As measured, unstrained Cu2ZnSnS4 (I-4) has a highest zone-centre phonon of 352 cm⁻¹ (single crystal, polarised Raman scattering). Calculations on PMCA Cu2ZnSnS4 ((001) in-plane biaxial strain of -1.2%) with DFT-r2SCAN (remark: without LO-TO splitting) yield a highest-frequency Γ mode without LO–TO splitting of 334 cm^-1.
With CAM-B3LYP+SOC, we obtain for rhombohedral Na2HfTeO6 (R-3) a theoretical band gap Eg of 8.27 eV.
With DFT-r2SCAN, we obtain for monoclinic TlNbOBr4 (C2) (+3.6% [010]/[100] shear strain) a theoretical band gap Eg of 1.31 eV.
With DFT-HSE06, we obtain for monoclinic K3MgCdBiO6 (C2) (lattice fixed to that of K3MgCoBiO6) a theoretical band gap Eg of 3.22 eV.